Computed values

evGW0@r2SCAN gives triclinic Ag4Zn2SnSiO8 (space group P1, no. 1) (-1.6% biaxial strain in the (100) plane) a calculated band gap of 1.61 eV.

As measured, SnO2 (P42/mnm) has a band gap of 3.5 eV (rutile). LAK predicts that cassiterite (SnO2) has a calculated band gap of 1.93 eV.

HSE06+D3 gives trigonal LuHBrI (space group P-3m1, no. 164) (P-3m1 order with 10% unlike pairs) a calculated band gap of 4.16 eV.

vdW-DF-cx predicts that SrMnF6 (space group P312) (on the lattice of CaMnF6) has a calculated band gap of 2.26 eV.

DFT-LDA predicts that rhombohedral Al7PAs4Sb2 (space group R3m, no. 160) has a calculated band gap of 0.34 eV.

HSE06 hybrid DFT predicts that cubic FeZn6 (space group Fm-3m, no. 225) (spins ferromagnetic) has a calculated band gap of 0.00 eV.

DFT (PBEsol) predicts that rhombohedral Co2Pt2Ni3 (space group R-3m, no. 166) (-2.4% uniaxial strain along [1-100]) has a calculated band gap of 0.00 eV.

r2SCANh gives Cu4Hg2SnGeSe8 (space group Amm2) (+0.75% shear strain between [010] and [100]) a calculated band gap of 0.30 eV.

HSEsol gives tetragonal NaLaTi2O6 (space group P4/mmm, no. 123) a calculated band gap of 3.39 eV.

M08-SO gives tetragonal CH4N2Se (space group P4/nmm, no. 129) (at 2 GPa) a calculated band gap of 6.81 eV.

HSE06+D3(BJ) gives NbSnS2Se2 (space group P-3m1) (+1% biaxial strain in the (0001) plane, other dimensions held) a calculated band gap of 0.00 eV.

DSH predicts that rhombohedral NaLi2Rh3S6 (space group R-3, no. 148) (+0.8% uniaxial strain along [0001]) has a calculated band gap of 2.41 eV.

HISS predicts that tetragonal HgCoC4N4Se4 (space group I-4, no. 82) (remark: doubtful: the k-points may have missed a band edge, or a crossing of bands) has a calculated band gap of 3.80 eV.

PBEsol+SOC predicts that cubic Ru3Ge (space group Fm-3m, no. 225) has a calculated band gap of 0.00 eV.

Hartree-Fock gives cubic PbSiO3 (space group Pm-3m, no. 221) a calculated band gap of 10.12 eV.

r2SCAN meta-GGA predicts that Ti2RhCu3Al2 (space group P3m1) has a calculated band gap of 0.00 eV.

DFT (PBEsol) gives a sheet of MoReS4 a calculated band gap of 0.00 eV.

HISS predicts that orthorhombic FePtPd14 (space group Amm2, no. 38) has a calculated band gap of 0.00 eV.

B1WC gives 3R-Lu2CCl2 (at 1 GPa) a calculated band gap of 1.81 eV.

rVV10 predicts that tetragonal VNbMoMn (space group P42/mmc, no. 131) (on the lattice of VWMoMn) has a calculated band gap of 0.00 eV.

When unstrained CuBS2 (I-42d) is measured, the band gap is 3.61 eV (powder, UV-Vis diffuse reflectance). DFT (PBEsol) predicts that tetragonal CuBS2 (space group I-42d, no. 122) (-0.8% biaxial strain in the (100) plane) has a calculated band gap of 1.56 eV.

As measured, unstrained NbB (B_f, Cmcm) has a band gap of 0 eV (a metal, no gap). rev-vdW-DF2 gives CrB-type NbB (space group Cmcm, no. 63) (+2% biaxial strain in the (010) plane) a calculated band gap of 0.00 eV.

SOGGA11 gives trigonal Cd6S2SeTe3 (space group P3m1, no. 156) (-1.6% biaxial strain in the (10-10) plane) a calculated band gap of 1.08 eV.

HSE06+D3 predicts that C12H12O4 (space group C2/m) (at 4.5 GPa) has a calculated band gap of 5.73 eV.